According to r²SCAN+rVV10, CdSbP (space group C2, no. 5) has an average volume per atom of 26 Å³ per atom.

At the r2SCAN level, the (02-21) facet of Na3CrGe12Te16 (space group R3m, no. 160) (slab: large) shows a r²SCAN adsorption energy of H of -0.20 eV, a CO adsorption energy using the regularized-restored SCAN (r²SCAN) functional of -1.06 eV and a difference in adsorption energy (H minus CO) at the r2SCAN level of 0.86 eV.

According to r2SCAN, La2Bi4Sn6O21 (space group Fdd2, no. 43) has a density of 7.78 g/cm^3, an energy relative to competing phases of -1 meV atom⁻¹ and a cohesive energy E_c of 4.94 eV atom⁻¹.

According to HSE06, GdBi5MnGe5Te15 (space group Cm, no. 8) has a computed energy band gap of 1.3 eV.

At the r2SCAN level, Ti2Co5Al (space group I41/amd, no. 141) shows a density of 7.06 g/cm^3, an energy relative to competing phases of 39 meV atom⁻¹, a cohesive energy E_c of 4.94 eV atom⁻¹ and a total DOS at the Fermi energy of 0.71 per eV per atom.

According to r2SCAN, Ni12Ge4BTe7 (space group R3m) has a magnetic moment per atom of 0.0 μB/atom.

At the r2SCAN level, the (10-11) facet of Sr3SnSeS3 (space group R3m, no. 160) shows a surface energy per unit area of 0.4 J/m2.

Experimentally, Zn3As2O6 (Pbam) has a density of 4.28 g/cm³ (reinerite, calculated from X-ray cell). According to PBEsol, Zn3As2O6 (zinc orthoarsenite) (space group Pbam, no. 55) has a density of 4.25 g/cm^3 and an energy relative to competing phases of -21 meV atom⁻¹.

According to HSEsol, LiMg2Al2PTe4 (space group P21, no. 4) has an average volume per atom of 28 Å³ per atom.

According to r²SCAN+rVV10, CuHfF7 (space group P21) has a modulus of rigidity of 60 GPa and a modulus of elasticity of 139 GPa.

At the r²SCAN+rVV10 level, the (0001) facet of Ba2P (space group P63/mmc, no. 194) shows a surface energy per unit area of 0.3 J/m2.

At the r2SCAN level, Zr8C7Te2 (space group P-3m1, no. 164) shows an average volume per atom of 16 Å³ per atom.

At the r2SCAN level, NiHf11O24 (space group P-1, no. 2) shows a modulus of rigidity of 98 GPa and a modulus of elasticity of 255 GPa.

At the a Pourbaix diagram (r²SCAN, with tabulated energies of ions and oxides) level, Ba6Mg19Al4 (space group F-43m, no. 216) (pH: 7) shows an energy above the Pourbaix hull at pH = 7 and E = 0 V of 4.39 eV atom⁻¹, an atomic fraction lost to dissolution or gas evolution at pH 7 and 0 V (excluding O and H) of 86 % and a volume ratio of oxygen-containing solid products to the parent phase at pH 7 and 0 V of 0.2.

According to r2SCAN, Sr3P2H4 (space group P21/m) has a magnetic moment per atom of 0.0 μB/atom.

According to r²SCAN+rVV10, Li2SrAl2O2N2 (space group P42/m) has a modulus of rigidity of 79 GPa and a modulus of elasticity of 194 GPa.

At the r2SCAN level, Ag4SiO4 (silver orthosilicate) (space group P42/n, no. 86) shows a density of 6.65 g/cm^3, an energy relative to competing phases of -9 meV atom⁻¹ and a cohesive energy E_c of 4.16 eV atom⁻¹.

At the r²SCAN+rVV10 level, MgIn2 (space group I41/amd) (no spin) shows a density of 6.00 g/cm^3, a cohesive energy E_c of 2.46 eV atom⁻¹ and a total DOS at the Fermi energy of 0.362 per eV per atom.

At the r²SCAN+rVV10 level, Tb4As2Se3 (space group Cm, no. 8) shows an average volume per atom of 27 Å³ per atom.

According to PBEsol, Ti9W9Re8Tc6 (space group Fm-3m, no. 225) has a bulk modulus B of 278 GPa.

In the lab, MnSb2O6 (P321) shows a band gap of 1.78 eV (nanostructure, photoacoustic spectroscopy). According to HSE06, trirutile-type manganese(II) antimonate has a computed direct gap E_g^dir of 1.11 eV, a density of 6.25 g/cm^3 and an energy relative to competing phases of 12 meV atom⁻¹.

According to r2SCAN, the (221) facet of WRe3Fe4P4 (space group Pmc21, no. 26) (ISPIN = 1) has a surface energy per unit area of 2.5 J/m2.

According to r²SCAN+rVV10, without spin-orbit coupling, averaged at 300 K, over all directions, BeTe (space group P63mc) has an average effective mass of holes of 0.62 m0.

According to r²SCAN+rVV10, the (21-30) surface of Na6SeS5 (space group P321) has a surface energy per unit area of 0.5 J/m2.

At the r2SCAN level, NiZn20Si19P40 (space group P1, no. 1) shows a density of 3.45 g/cm^3, an energy relative to competing phases of 32 meV atom⁻¹, a cohesive energy E_c of 3.60 eV atom⁻¹ and a total DOS at the Fermi energy of 0.09 per eV per atom.

According to HSE06, AlAsO3 (aluminium arsenite) (space group R-3, no. 148) has a computed direct gap E_g^dir of 6.13 eV, a density of 3.44 g/cm^3 and an energy relative to competing phases of -6 meV atom⁻¹.

According to r²SCAN+rVV10, CdIn2SnP4 (space group I-4, no. 82) has an average volume per atom of 25 Å³ per atom.

According to r2SCAN, the (110) facet of Ni4Al3Ge (space group Im-3m, no. 229) (ISPIN = 1) has a surface energy per unit area of 1.4 J/m2.

According to r2SCAN, Li3YPt2In2 (space group R3m, no. 160) has a magnetic moment per atom of 0.0 μB/atom.

At the r2SCAN level, Hf15WO32 (space group P1, no. 1) shows a bulk modulus B of 215 GPa.

At the PBEsol level, Ba2WRe2O12 (space group C2/c, no. 15) shows an average volume per atom of 18 Å³ per atom.

According to r2SCAN, TaMoO4 (space group I41md, no. 109) has a formation enthalpy of -2.6 eV atom⁻¹.